## NbRu4MoC6 (P-6m2), +1.5% uniaxial strain along [0001]
MACE-MPA-0 (machine-learned potential) results
mean atomic volume: 10.1 Å³ per atom

## MgZn5Se3Te3 (P3m1, #156), shear strain of +2.25% between the [11-20] and [0001] directions
DFT (PBEsol) results
mean distance to the closest neighbouring atom: 2.500 Å
shortest Se nearest-neighbour distance: 2.438 Å
longest Se–neighbour distance in the first coordination sphere: 2.557 Å

## Cs2SiCl2F4 (I4/mmm, #139), biaxially strained by +1% in the (110) plane, cell otherwise fixed
r2SCAN meta-GGA results
electron band mass: 0.51 mₑ

## SrPb3 (Pm-3m)
DFT (PBEsol) results
mean atomic volume: 30.2 Å³ per atom
measured: SrPb3 (P4/mmm): volume = 30.84 Å³/atom (diffraction)

## In3GaSb2P2 (Cmm2, #35), under 1 GPa
PET-OMAD-S (machine-learned potential) results
lowest optical phonon frequency at Γ (imaginary shown as negative): 35.42 1/cm

## TiO2 (P3221)
rigid-ion Morse (force field) results
c44: 11.74 GPa
Hill-averaged Poisson ratio: 0.402
longitudinal acoustic velocity (polycrystalline average): 6.886 km/s
polycrystalline transverse sound velocity: 2.783 km/s
Debye temperature ΘD from the average sound velocity: 350.4 K
measured: TiO2 (P42/mnm): transverse speed of sound = 5.14 km/s (Voigt-Reuss-Hill average of measured elastic constants); TiO2 (phase not stated): Poisson's ratio = 0.28 (polycrystal, 298 K), Debye temperature = 782 K; TiO2 (rutile, P42/mnm): longitudinal speed of sound = 9.15 km/s (polycrystal)

## CuGaOS (P3m1, #156)
MACE-MPA-0 (machine-learned potential) results
E_form: -0.80 eV per atom

## Al2Ga4P3As3 (P1, #1), -1% [010] uniaxial strain
r2SCAN+D3(BJ)-ATM results
mean atomic volume: 21.2 Å³ per atom

## Ti3CN2 (P-3m1), +1.5% biaxial strain in the (0001) plane, other dimensions held
GFN1-xTB (tight binding) results
remark: without LO-TO splitting
highest optical phonon frequency at Γ: 473 1/cm

## Na2Mn2O3 (P4_32_12, #96)
PBE+U results
magnetization M: 0.00 μ_B/atom

## BiSb3Se2Te4 (R3m)
DFT-LDA results
theoretical band gap Eg: 0.16 eV

## α-tin selenide, biaxially strained by -1.6% in the (100) plane
rev-vdW-DF2 results
longest Sn–neighbour distance in the first coordination sphere: 2.818 Å
strain perpendicular to the (100) plane: 0.705 %

## ordered Ga0.5Al0.5N (P3m1, #156)
PET-OMat-S+D3(BJ) (machine-learned potential) results
structural energy difference relative to the Cm form: 2.55 meV atom⁻¹

## Ca4Ni5As5 (Cmcm, #63)
DFT (PBE) results
magnetization M: 0.00 μ_B/atom

## Ge2SbGaTe5 (P3m1, #156)
rev-vdW-DF2 results
a: 4.194 Å
lattice parameter c: 16.77 Å
crystallographic density Dx: 6.334 g cm⁻³
mean distance to the closest neighbouring atom: 2.928 Å
shortest Sb nearest-neighbour distance: 3.002 Å
longest Sb–neighbour distance in the first coordination sphere: 3.186 Å

## Au2BaSnO4 (P-3m1, #164), constrained to the Au2PbSnO4 lattice
WC results
theoretical band gap Eg: 0.00 eV

## ordered Pd2Ge0.5Si0.5 (Pmc2_1, #26)
SevenNet-l3i5 (machine-learned potential) results
E_form: -0.61 eV per atom

## HfWN2 (P-6m2, #187), -1.2% [0001] uniaxial strain
DFT (PBEsol) results
near-Fermi-level density of states (DOS, window half-width ≈ 0.2 eV): 0.182 states/eV per atom
Fermi-surface average of vF: 2.715 10⁵ m/s
E(ε) − E(0): 3.069 meV atom⁻¹
applied uniaxial stress (σ > 0 for tension): -7.209 GPa

## wurtzite beryllium oxide (P6_3mc, #186)
DFT (PBEsol) results
a: 2.696 Å
lattice parameter c: 4.378 Å
crystallographic density Dx: 3.014 g cm⁻³
mean distance to the closest neighbouring atom: 1.646 Å
shortest Be nearest-neighbour distance: 1.646 Å
longest Be–neighbour distance in the first coordination sphere: 1.654 Å
measured: a = 2.7, c = 4.384 Å (hexagonal), density = 3.01 g/cm³ (theoretical density)

## Fe3CoNi2 (C2/m, #12)
DFT (PBE) results
shortest Ni nearest-neighbour distance: 2.493 Å
longest Ni–neighbour distance in the first coordination sphere: 2.561 Å

## Zr2VRu3Si3 (Amm2, #38), biaxially strained by +2% in the (001) plane
DFT (PBEsol) results
near-Fermi-level density of states (DOS, window half-width ≈ 0.2 eV): 0.656 states/eV per atom
spin polarization near the Fermi level: 20.97 %
maximum local spin moment: 0.882 Bohr magnetons
E(ε) − E(0): 12.31 meV atom⁻¹
mean in-plane stress σ∥ (positive = tensile): 6.666 GPa

## WSSe (Cm, #8), biaxially strained by +0.8% in the (100) plane
GFN1-xTB (tight binding) results
hole effective mass (harmonic mean over directions): 0.687 mₑ
E(ε) − E(0): 1.549 meV atom⁻¹
mean in-plane stress σ∥ (positive = tensile): 1.701 GPa

## Li2TaPO6 (P4/m, #83), under 2 GPa
DFT (PBE) results
remark: without LO-TO splitting
highest optical phonon frequency at Γ: 939 1/cm

## CdHgZn3Se5 (Imm2, #44)
PET-MAD-S 1.6 (machine-learned potential) results
GH: 22.58 GPa
Hill-averaged Young's modulus: 59.58 GPa
Hill-averaged Poisson ratio: 0.320
longitudinal acoustic velocity (polycrystalline average): 3.779 km/s
polycrystalline transverse sound velocity: 1.946 km/s
Debye temperature ΘD from the average sound velocity: 221.3 K